First-principles data

Compound; Space group; System; Theory; Remark; Result; experiment
ordered SnS1.25Se0.75; P3m1, trigonal; two-dimensional crystal, N = 2 layers; PBE+D3(BJ); -; calculated lowest direct band-gap energy E_dir 0.891 eV; bulk SnS1.25Se0.75 (alloy, P-3m1): optical gap 1.71 eV (300 K, piezoreflectance)
argutite (GeO2); -; (100)-oriented surface, film thickness 13.3 Å; rSCAN; -; valence band maximum below the vacuum level 8.87 eV; -
ZrPtS2Se2; Pm, monoclinic; two-dimensional crystal, number of layers: 1; r2SCAN+D3(BJ); -; ΔH_f -0.94 eV atom⁻¹; -
Pd4Ni2Sn3; Amm2; -; optB88-vdW; -; volume 16.8 Å³ per atom; -
CsTlClI (110); P4mm, tetragonal; film thickness 13.7 Å; r2SCAN; -; "average distance from each atom to its closest neighbor 3.164 angstrom; slab thickness between the outermost nuclei 10.45 angstrom; smallest interatomic separation 2.871 angstrom"; -
Ti2GeO6; C2, monoclinic; -; PBEsol; doubtful; volume 17.1 Å³ per atom; -
gallium aluminum antimonide (GaAl2Sb3); P3m1, trigonal; -; PET-OMat-S (machine-learned potential); -; volume 30.2 Å³ per atom; -
potassium lutetium sulfide (KLuS2); C2/m, monoclinic; sulfur-site bismuth (Bi_{S}), doped at 1 in 18, biaxially strained by -1.5% in the (10-10) plane; SevenNet-l3i5 (machine-learned potential); -; substitution energy E_sub 4.50 eV; -
Ga3Al3As3SbP2; P31m, trigonal; gallium-site silicon (Si_{Ga}), 1-in-9 replacement; r2SCAN; -; "a-axis length 6.933 angstrom; c-axis length 6.542 angstrom; average of the 4 shortest interatomic distances from the doping site 2.407 angstrom; relative change in mean atomic volume -0.084 %"; -
Ge2SiN4; Pm; -; PBEsol; -; "a-axis length 7.903 angstrom; b lattice parameter 3.026 angstrom; c-axis length 7.913 angstrom"; -
Sn2GeS2Se4; -; neutral sulfur vacancy defect (v_{S}) (next to 2 Ge and 1 Sn) in a sheet, supercell of 27 atoms; r2SCAN; doubtful; valence band maximum below the vacuum level 5.56 eV; -
Zn3S2Se; P3m1, trigonal; neutral selenium vacancy defect (v_{Se}) (site 1 of 2), supercell of 36 atoms; HSE06@PBE; -; "calculated widest band gap in the vicinity of the Fermi level 2.486 eV; calculated energy gap between occupied and unoccupied states 2.486 eV"; -
Na-Pb compound NaPb; P4/mmm, tetragonal; -; PBEsol; -; "a-axis length 3.369 angstrom; c-axis length 4.834 angstrom; crystal density 6.965 g/cm³; average distance from each atom to its closest neighbor 3.369 angstrom; smallest interatomic separation 3.369 angstrom"; -
Sb2Se2Te; R3m, rhombohedral; -; r2SCAN+D3(BJ); -; "a-axis length 4.110 angstrom; c-axis length 29.52 angstrom; crystal density 6.102 g/cm³; average distance from each atom to its closest neighbor 2.903 angstrom; mean interlayer distance 9.841 angstrom"; a = 4.112, c = 29.495 Å (diffraction)
β-Si3N4; -; nitrogen-site carbon (C_{N}) (site 1 of 2), 1-in-16 replacement; PBE; -; calculated energy gap between occupied and unoccupied states 0.405 eV; -
tin nitride (Sn3N4); I4_1/amd, tetragonal; tin-site indium (In_{Sn}) (6-fold site), 1-in-12 replacement; PBEsol; doubtful: the moment doesn't fit the electron count, so bands are partly filled on this k-mesh; "net magnetic moment of the simulation cell (spin only) 0.746 μB; largest on-site spin moment 0.074 μB"; -